Ga2Hg2Se3Te [No. 156] was studied in PBE+D3(BJ), where its atomic volume equals 27 Å^3/atom.
Within PBEsol, ordered GaP0.5As0.5 [No. 8] is found to have an atomic volume of 21 Å^3/atom.
Within PBEsol, ordered ZnTe0.25Se0.75 [No. 215] is found to have an atomic volume of 24 Å^3/atom.
CdZnS2 [P3m1] (-1.2% uniaxial strain along [0001]) was studied in LDA, where its atomic volume equals 21 Å^3/atom.
Within SevenNet-l3i5+D3(BJ) (machine-learned potential), ordered In0.75Ga0.25Se [No. 156] (+1% axial strain in the [11-20] direction) is found to have an atomic volume of 29 Å^3/atom.
PdSe [P42/m] was studied in PET-OMat-S (machine-learned potential), where its atomic volume equals 20 Å^3/atom. Experimentally, PdSe (P42/mbc) has a volume of 19.50 Å³/atom (153 K, diffraction).
Within PBEsol, ordered Si1.5Ge1.5N4 [No. 146] (+1.5% axial strain in the [0001] direction) is found to have an atomic volume of 11 Å^3/atom.
Ni2Fe3 [No. 12] was studied in PBEsol, where its atomic volume equals 11 Å^3/atom.
Within PBE, V2Mg4O9 [No. 165] is found to have an atomic volume of 10 Å^3/atom.
Within MACE-MPA-0 (machine-learned potential), Ti2ZrBa3O9 [No. 99] (at p = 15 GPa) is found to have an atomic volume of 13 Å^3/atom.
BAs [No. 187] was studied in GFN1-xTB (tight binding), where its atomic volume equals 17 Å^3/atom. As measured, BAs (F-43m) has a volume of 13.63 Å³/atom (diffraction).
matlockite-type BaFI [No. 129] (-0.75% axial strain in the [110] direction) was studied in r2SCAN, where its atomic volume equals 29 Å^3/atom. In the lab, unstrained BaFI (P4/nmm) shows a volume of 28.74 Å³/atom (diffraction).
PdAuAg6 [P4/mmm] (-1.6% biaxial strain in the (001) plane) was studied in r2SCAN, where its atomic volume equals 17 Å^3/atom.
Within PBEsol, Al4PSb2As [No. 25] (at p = 4 GPa) is found to have an atomic volume of 24 Å^3/atom.
GaN [No. 187] was studied in r2SCAN+rVV10, where its atomic volume equals 13 Å^3/atom. When GaN (P63mc) is measured, the volume is 11.52 Å³/atom (diffraction).
ferroelectric orthorhombic ZrO2 was studied in PBE, where its atomic volume equals 12 Å^3/atom. Measurements on ZrO2 (Pca21) find a volume of 11.28 Å³/atom (diffraction).
Within MACE-MPA-0 (machine-learned potential), ZnHgSSe [R3m] (+2% uniaxial strain along [11-20]) is found to have an atomic volume of 26 Å^3/atom.
NbTaAg2O6 [No. 5] was studied in PBEsol, where its atomic volume equals 16 Å^3/atom.
Within LDA, chalcopyrite CdGeAs2 [No. 122] ((001) plane strained biaxially by -0.75%) is found to have an atomic volume of 24 Å^3/atom.
YHF [No. 216] (at p = 12 GPa) was studied in PW91+U, where its atomic volume equals 12 Å^3/atom.
SiO2 [P6222] was studied in non-SCC DFTB (tight binding), where its atomic volume equals 13 Å^3/atom. Measurements on it find a volume of 13.23 Å³/atom (diffraction).
Within r2SCAN, ordered InP0.75Sb0.25 [No. 160] is found to have an atomic volume of 28 Å^3/atom.
Within optB88-vdW, ReMoS2Te2 [P3m1] is found to have an atomic volume of 22 Å^3/atom.
Within PBEsol, wurtzite CdTe [P63mc] is found to have an atomic volume of 34 Å^3/atom. When CdTe (F-43m) is measured, the volume is 34.01 Å³/atom (diffraction).